First-principles data

Calculations on Sc5C3N (space group P63mc) with rev-vdW-DF2 (remark: doubtful: the gap is so narrow that the bands may be crossed or inverted) yield a theoretical band gap E_g of 0.05 eV.
Calculations on Ba3SiSeS3O (space group R3m) with GGA-PBEsol yield a bulk elastic modulus of 42 GPa.
With vdW-DF3-opt1, we obtain for ordered In0.25Ga0.75P (space group P3m1) a formation enthalpy of -0.31 eV per atom.
With GGA-PBEsol, we obtain for PbF2 (space group Fm-3m) an average volume per atom of 17.1 Å^3/atom. As measured, it has a volume of 17.46 Å³/atom (diffraction).
Calculations on Ag3Sc2Mg2 (space group R-3m) (with the lattice vectors of Mg2Sc2Pt3) with HSE12 yield a theoretical band gap E_g of 0.00 eV.
With GGA-PBEsol, we obtain for AgNiZn2 (space group P4/mmm) (on the lattice of RhNiZn2) a density of states within about 0.2 eV of the Fermi energy of 0.406 states/eV per atom, a mean magnitude of the group velocity on the Fermi surface of 7.448 10⁵ m/s, a maximum site-projected spin moment of 0.000 Bohr magnetons, a direction-averaged ω_p of 7.396 eV, an intraband plasma frequency ω_p (E ∥ ab) of 7.580 eV and a c-axis unscreened plasma energy of 7.013 eV.
Calculations on GaCu2BTe4 (space group I-4) with TASK (remark: doubtful) yield a conduction-band effective mass of 0.25 m0.
With GGA-PBEsol, we obtain for ordered Ga0.75Al0.25P0.5Sb0.5 (space group Pmm2) a min. optical phonon freq. at Γ (imag. as negative) of 50.56 cm^-1.
With GGA-PBEsol, we obtain for SnAu2Y (space group I4/mmm) a density of states within about 0.2 eV of the Fermi energy of 0.318 states/eV per atom, a mean magnitude of the group velocity on the Fermi surface of 10.41 10⁵ m/s, a direction-averaged ω_p of 6.567 eV, a ρ × λ (directional average) of 12.01 10⁻¹⁶ Ω m², an intraband plasma frequency ω_p (E ∥ ab) of 6.576 eV and a c-axis unscreened plasma energy of 6.580 eV.
With GGA-PBEsol, we obtain for BiAuTe2 (space group R-3m) (with the lattice vectors of InBiTe2) a density of states within about 0.2 eV of the Fermi energy of 0.466 states/eV per atom and a mean magnitude of the group velocity on the Fermi surface of 7.052 10⁵ m/s.
Calculations on LiRb2Sb (space group Cmcm) with HSE yield an average volume per atom of 39.6 Å^3/atom.
With PET-OMAD-S (machine-learned potential), we obtain for HfNb3V2N6 (space group P3m1) an elastic stiffness coefficient c44 of 144.0 GPa, a Poisson's ratio (Voigt–Reuss–Hill average) of 0.271, a polycrystalline P-wave velocity of 7.499 km/s, a transverse acoustic velocity v_T in polycrystalline form of 4.203 km/s and a Debye temperature derived from elastic moduli of 648.4 K.
With GGA-PBEsol, we obtain for PdAuSrSi2 (space group I-4m2) a bulk elastic modulus of 104 GPa.
With DFT-LDA, we obtain for Pb4S3Te (space group Amm2) (remark: doubtful) an average volume per atom of 26.9 Å^3/atom.
With r²SCAN, we obtain for LaNa2O6I (space group R-3) ((11-20) biaxial strain, ε_∥ = +2%, ε_⊥ = 0) a static dielectric constant ε_0 of 18.3.
Calculations on NbPt4 (space group I4/m) with HSE yield a bulk elastic modulus of 272 GPa.